a (11-20)-oriented rhombohedral MgHgI2 surface (R-3m) (8.2 Å thick film) was studied in DFT-LDA (remark: doubtful: the cells may differ in a second way, such as a distortion that only some of them made, so their differences needn't come from the stated change), where its calculated direct band gap equals 2.372 eV. cubic Hg2Zn2OF6 (Fd-3m) was studied in r2SCAN meta-GGA, where its unit cell dimension a equals 10.43 Å. Measurements on Hg2Zn2OF6 (Fd-3m) find a = 10.333 Å (diffraction). monoclinic HfTiBr5I (Cm) was studied in r2SCAN+D3(BJ), where its cell volume per atom equals 32.2 A^3/atom. As substituting for O (site 2 of 3) in BaSn2O3 (Pca21) (1 in 12) was studied in HSE06 hybrid DFT (remark: doubtful: it includes the strain energy of another functional's geometry), where its substitution energy equals 4.17 eV.